Ru2PtNiAl4 (P4mm, tetragonal) / HISS+SOC / DOS near EF (about ±0.2 eV): 0.220 states/eV per atom
Fe3Ir (P63/mmc), +1.5% biaxial strain in the (0001) plane / vdW-DF-cx / DOS near EF (about ±0.2 eV): 1.244 states/eV per atom
Mg5Au3 (Cmmm, orthorhombic) / r²SCAN / DOS near EF (about ±0.2 eV): 0.270 states/eV per atom
Y2AsTe (R-3m) / optB86b-vdW (remark: doubtful) / DOS near EF (about ±0.2 eV): 0.393 states/eV per atom / mean Fermi velocity ⟨vF⟩: 5.845 10⁵ m/s
Pt2Pb5 (R-3m, rhombohedral) / HISS+SOC / DOS near EF (about ±0.2 eV): 0.446 states/eV per atom
Zr2V2C3N (R-3m, rhombohedral) / r²SCAN / DOS near EF (about ±0.2 eV): 0.360 states/eV per atom / GH: 167.1 GPa / polycrystalline Young's modulus (Hill): 414.2 GPa / C11: 466.9 GPa / C12: 122.3 GPa / C13: 189.3 GPa
Tl2RhF6 (Fm-3m, cubic) / GGA-PBEsol / DOS near EF (about ±0.2 eV): 0.767 states/eV per atom / spin polarisation near the Fermi level: -89.60 % / maximum local spin moment: 0.525 μ_B
ZrHf3Si3Ge (Pm) / r²SCAN / DOS near EF (about ±0.2 eV): 0.257 states/eV per atom
PdAu5Ag4 (Cmmm, orthorhombic) / r²SCAN / DOS near EF (about ±0.2 eV): 0.250 states/eV per atom / GH: 27.00 GPa / polycrystalline Young's modulus (Hill): 75.94 GPa / ν (Hill average): 0.406 / longitudinal sound velocity vl (polycrystalline): 3.401 km s⁻¹ / transverse sound velocity vt of the polycrystalline aggregate: 1.351 km s⁻¹
Ta7Co (Pm-3, cubic), +1.5% equibiaxial strain in (001), other strain components zero / GGA-PBEsol / DOS near EF (about ±0.2 eV): 1.018 states/eV per atom / strain energy per atom: 11.05 meV/atom / mean biaxial stress (tension positive): 6.875 GPa
Mg4ZnGa (P4/mmm, tetragonal) / SCAN+rVV10 / DOS near EF (about ±0.2 eV): 0.360 states/eV per atom
CuTa2Sb3 (P-4m2, tetragonal) / HSE06 / DOS near EF (about ±0.2 eV): 0.455 states/eV per atom
RuPt3 (P4/nmm, tetragonal), at 10 GPa / BEEF-vdW / DOS near EF (about ±0.2 eV): 1.323 states/eV per atom
V2WSi6 (C222, orthorhombic), under uniaxial strain of +2% in the [001] direction / LDA / DOS near EF (about ±0.2 eV): 0.520 states/eV per atom
D03 Fe3Ge, ferromagnetic order / AM05 / DOS near EF (about ±0.2 eV): 0.751 states/eV per atom / mean Fermi velocity ⟨vF⟩: 2.759 10⁵ m/s / spin polarisation near the Fermi level: -26.66 % / maximum local spin moment: 2.535 μ_B [experiment: Fe3Ge (Pm-3m): ordered moment 2.2 μB (for Fe, magnetization and Mossbauer spectroscopy)]
LaNi2Ga (P63/mmc) / r²SCAN / DOS near EF (about ±0.2 eV): 0.687 states/eV per atom / GH: 34.33 GPa / polycrystalline Young's modulus (Hill): 91.60 GPa / C11: 172.2 GPa / C12: 73.54 GPa / C13: 56.93 GPa
La2HfRh4Ge3 (P-4m2, tetragonal), (100) in-plane biaxial strain of +1% / GGA-PBEsol / DOS near EF (about ±0.2 eV): 0.517 states/eV per atom / strain energy per atom: 1.981 meV/atom / mean biaxial stress (tension positive): 1.719 GPa
Pt5Au (Cmmm, orthorhombic), lattice parameters set to Pt5Ni values / GGA-PBEsol / DOS near EF (about ±0.2 eV): 1.296 states/eV per atom
rock-salt indium monotelluride, under uniaxial strain of +1% in the [110] direction / LDA / DOS near EF (about ±0.2 eV): 0.435 states/eV per atom / mean Fermi velocity ⟨vF⟩: 10.64 10⁵ m/s / strain energy per atom: 0.383 meV/atom / axial stress under uniaxial loading (tensile positive): 0.456 GPa
MnGaAl3 (Imma, orthorhombic), opposite spins on successive (110) layers / LDA / DOS near EF (about ±0.2 eV): 0.545 states/eV per atom / maximum local spin moment: 0.009 μ_B
Ag4Au4Al (Cm, monoclinic), (001) in-plane biaxial strain of +2% / r²SCAN / DOS near EF (about ±0.2 eV): 0.280 states/eV per atom / strain energy per atom: 3.635 meV/atom / mean biaxial stress (tension positive): 1.487 GPa
purple plague (AuAl2), shear strain of +1.5% between the [001] and [110] directions / AM05 / DOS near EF (about ±0.2 eV): 0.302 states/eV per atom / mean Fermi velocity ⟨vF⟩: 10.93 10⁵ m/s
LaTaSbO6 (P312), on the lattice of LaRuSbO6 / GGA-PBEsol / DOS near EF (about ±0.2 eV): 0.460 states/eV per atom / GH: 46.17 GPa / polycrystalline Young's modulus (Hill): 126.5 GPa / C11: 274.7 GPa / C12: 187.4 GPa / C13: 118.1 GPa
ordered Nb3In0.5Ga0.5 (Pm-3, cubic), under uniaxial strain of +2.4% in the [111] direction, other dimensions fixed / HSE06 (remark: doubtful: the cells may differ in a second way, such as a distortion that only some of them made, so their differences needn't come from the stated change) / DOS near EF (about ±0.2 eV): 0.873 states/eV per atom
Pt2In3 (P-3m1, trigonal) / LDA / DOS near EF (about ±0.2 eV): 0.240 states/eV per atom
LaAg2Al2 (I4/mmm) / SG4 / DOS near EF (about ±0.2 eV): 0.635 states/eV per atom
PbCd2SnSe4 (Pmmm, orthorhombic) / HSE12s / DOS near EF (about ±0.2 eV): 0.118 states/eV per atom
CoNiP (P4/nmm, tetragonal) / HSEsol / DOS near EF (about ±0.2 eV): 0.073 states/eV per atom
YScTi2V2Ir4 (C222, orthorhombic), -4.5% equibiaxial strain in (001), other strain components zero / GGA-PBEsol / DOS near EF (about ±0.2 eV): 0.636 states/eV per atom / strain energy per atom: 100.2 meV/atom / mean biaxial stress (tension positive): -22.25 GPa
TiAl5TaRe2 (Cm, monoclinic) / optPBE-vdW / DOS near EF (about ±0.2 eV): 0.523 states/eV per atom
CaScAu2Ge2 (P-3m1) / SCAN / DOS near EF (about ±0.2 eV): 0.424 states/eV per atom
LaAuSi (P63mc, hexagonal) / GGA-PBEsol / DOS near EF (about ±0.2 eV): 0.519 states/eV per atom / GH: 42.98 GPa / polycrystalline Young's modulus (Hill): 112.0 GPa / C11: 183.5 GPa / C12: 75.83 GPa / C13: 71.15 GPa